Calculated properties

At the r2SCAN+rVV10 level, Hf5Tl2Te2 (I4/mmm) shows a bulk modulus B of 67 GPa.
At the PBEsol level, CNi8 (No. 12) shows a bulk modulus B of 218 GPa.
According to r2SCAN, CuFe (No. 67) has a bulk modulus B of 162 GPa.
According to r2SCAN, C8LaMo2Ta6 (No. 2) has a bulk modulus B of 191 GPa.
At the r2SCAN+rVV10 level, Ag15GaS16Se8Sn7Tc (No. 1) shows a bulk modulus B of 44 GPa.
At the r2SCAN level, Ca5GePd2 (No. 140) shows a bulk modulus B of 41 GPa.
According to r2SCAN, AlBiO3 (No. 87) has a bulk modulus B of 82 GPa.
At the r2SCAN level, SrCaEr6Ir14Si14 (Pmm2) shows a bulk modulus B of 175 GPa.
At the r2SCAN level, Cu7N16Se12Zr16 (No. 160) shows a bulk modulus B of 140 GPa.
At the r2SCAN level, HfN2Tm (No. 141) shows a bulk modulus B of 237 GPa.
At the r2SCAN level, Sc5As2Se (P4/nmm) shows a bulk modulus B of 87 GPa.
According to r2SCAN+rVV10, AgCsLa2Se4 (No. 160) has a bulk modulus B of 42 GPa.
According to r2SCAN, Pr2S7Si2 (No. 14) has a bulk modulus B of 36 GPa.
At the r2SCAN level, C8Hf2O8YZr10 (No. 166) shows a bulk modulus B of 138 GPa.
According to r2SCAN, AgIn2Zr5 (No. 140) has a bulk modulus B of 104 GPa.
At the r2SCAN level, orthorhombic CMo2 shows a bulk modulus B of 308 GPa. Experiment gives it a bulk modulus of 307 GPa (by high-pressure x-ray diffraction).
At the r2SCAN+D4 level, O5V2 (No. 87) shows a bulk modulus B of 49 GPa. Experiment gives O5V2 (Pmmn) a bulk modulus of 50 GPa.
According to r2SCAN+U+rVV10, ilmenite-type O3SnTi has a bulk modulus B of 44 GPa. In the lab, it shows a bulk modulus of 23 GPa (synchrotron powder diffraction in a diamond anvil cell to 19 GPa).
According to r2SCAN, Pr2S5Sn (No. 55) has a bulk modulus B of 74 GPa.
At the r2SCAN level, In3GaN4 (Pmn21) shows a bulk modulus B of 152 GPa.
According to r2SCAN, InMgN18Si16Ti36 (No. 6) has a bulk modulus B of 187 GPa.
At the r2SCAN+rVV10 level, PbS8Sr7 (No. 123) shows a bulk modulus B of 55 GPa.
At the r2SCAN level, Ge4Hf6SbSi4Te (No. 25) shows a bulk modulus B of 121 GPa.
According to r2SCAN, SbSc4Se2 (No. 63) has a bulk modulus B of 81 GPa.